ordered Ta0.5Nb0.5N (Imm2) by MACE-MPA-0 (machine-learned potential) → mean atomic volume 10.9 A^3/atom
Sc2In (P63/mmc), (10-10) surface, 4.3 Å film by PET-MAD-S 1.6 (machine-learned potential) → surface energy γ 1.39 J m-2
ordered Ba0.25Sr0.25Ca0.5F2 (P2/m) by PW91 → calculated band gap 6.74 eV
In3P2As (P3m1), (11-20) surface plane, 8.4 Å thick film by DFT-r2SCAN → mean NN distance 2.546 Å, extent of the slab's atomic coordinates along the surface normal 7.078 Å, shortest nearest-neighbor distance 2.516 Å
Cu2Ni3Sn2 (C2/m) by MACE-MPA-0 (machine-learned potential) → mean atomic volume 16.2 A^3/atom
zinc-blende gallium mononitride (F-43m), Li(i)× defect, supercell of 32 atoms, under nitrogen-rich conditions by DFT-PBEsol → formation energy 1.81 eV
tetragonal lanthanum oxide chloride (P4/nmm) by DFT-r2SCAN → mean atomic volume 19.6 A^3/atom; vs lab value: volume = 19.46 Å³/atom (diffraction)
dhcp copper by PW91 → electronic DOS in a window of about ±0.2 eV centered on the Fermi energy 0.301 states/eV per atom, Fermi-surface average of v_F 9.974 10⁵ m/s
theta-Al2O3 (C2/m), (100) surface, 11.5 Å film by DFT-PBEsol → CBM depth below vacuum 2.58 eV; vs lab value: Al2O3 (phase not stated): electron affinity = 1.92 eV
MgZn2O3 (Cmc21), N substituting for O (next to 2 Mg and 2 Zn), 5.56% N by DFT-PBEsol → lattice parameter along the a axis 9.787 Å, lattice constant b 5.644 Å, c-axis lattice parameter 5.171 Å, mean distance between the dopant and its 4 nearest neighbours 1.989 Å, volume change per atom 0.373 %
ordered Hf0.5Zr0.5Se2 (C2/m), isolated sheet, 1L by optB88-vdW → CBM depth below vacuum 5.31 eV
ordered In0.75Ga0.25Te0.25Se0.75 (P3m1) by PBE+D3(BJ) → mean atomic volume 29.8 A^3/atom
CrNiSe2 (P-3m1), S substituting for Se, 1 in 18 by PET-OMat-S (machine-learned potential) → substitutional energy -0.25 eV
LaAgSb2 (lanthanum silver antimonide) (P4/nmm), Vac(La)× defect, 32-atom supercell by DFT-r2SCAN → average outward movement of the atoms coordinating the defect site -0.025 Å, maximum atomic displacement in the host lattice 0.038 Å
ordered Ga0.5Al0.5BN2 (P3m1), (11-20) surface plane, 4.3 Å thick film by DFT (LDA) → CBM depth below vacuum 3.71 eV
InGa3N4 (P63mc), neutral In vacancy, 32-atom cell by DFT (LDA) → total magnetization of the cell 2.939 μB, maximum local spin moment 0.706 μB
HfVSe2Te2 (Pm), sheet, 2 layers by PBE+D3(BJ) (remark: doubtful) → work function 5.12 eV
ThIrGa intermetallic (P31m), Vac(Th)× defect, supercell size: 27 atoms, reference: pure elements by DFT-r2SCAN → formation energy 4.41 eV
Zn2GeP2Cl2 (C2), isolated sheet, N = 2 layers by PBEsol+D3(BJ) (remark: doubtful) → CBM depth below vacuum 3.94 eV
ordered In0.5Ga0.25Al0.25N (Pm), Vac(N)× defect (next to 1 Al), 32-atom supercell by DFT-PBE (remark: doubtful) → total magnetization of the cell 0.402 μB, maximum local spin moment 0.045 μB
Sc3TiN4 (scandium titanium nitride) (Pm-3m) by DFT-PBEsol → mean atomic volume 10.6 A^3/atom
BiSb3Se3Te3 (Cm), P(Te) defect (site 3 of 3), sublattice concentration 1/9 by PBEsol+D3(BJ) (remark: doubtful: it includes the strain energy of another functional's geometry) → substitutional energy 0.97 eV
zinc-blende cadmium monosulfide (F-43m), (110) surface plane, 10.3 Å thick film by DFT-HSE06 → CBM depth below vacuum 3.95 eV; vs lab value: CdS (P63mc): electron affinity = 4.5 eV
monoclinic HfO2 (P21/c), (001) surface, 5.2 Å film by PW91 → CBM depth below vacuum 2.67 eV; vs lab value: HfO2 (phase not stated): electron affinity = 2.7 eV
ordered Ga0.2Al0.8P0.6As0.4 (Imm2) by revPBE → calculated smallest valence-to-conduction band gap at the same k-point 1.530 eV
Ta2NbVO10 (tantalum niobium vanadium oxide) (Pm) by DFT-PBEsol → mean atomic volume 13.2 A^3/atom
ordered Sn0.3Ge0.3Si0.4 (Cm) by DFT-HSE06 (remark: doubtful: the step to a band edge, which was taken from another method's bands, may not hold here) → calculated band gap 0.00 eV
HfNbC2 (P-6m2) by DFT-PBEsol → electronic DOS in a window of about ±0.2 eV centered on the Fermi energy 0.509 states/eV per atom, Fermi-surface average of v_F 4.351 10⁵ m/s
ordered Mg0.5Cd0.25Hg0.25Te (Cm), (010) surface plane, 4.7 Å thick film by HSE06@PBE → calculated smallest valence-to-conduction band gap at the same k-point 2.763 eV
GdRuPdSi2 (gadolinium ruthenium palladium silicide) (I-4m2) by DFT-PBE → magnetic moment per atom 1.42 μ_B/atom
ordered ZrSi0.5Ge0.5 (Pmmm) by DFT-r2SCAN → calculated band gap 0.00 eV
B2NP (P3m1) by HSE06@PBE → calculated band gap 1.25 eV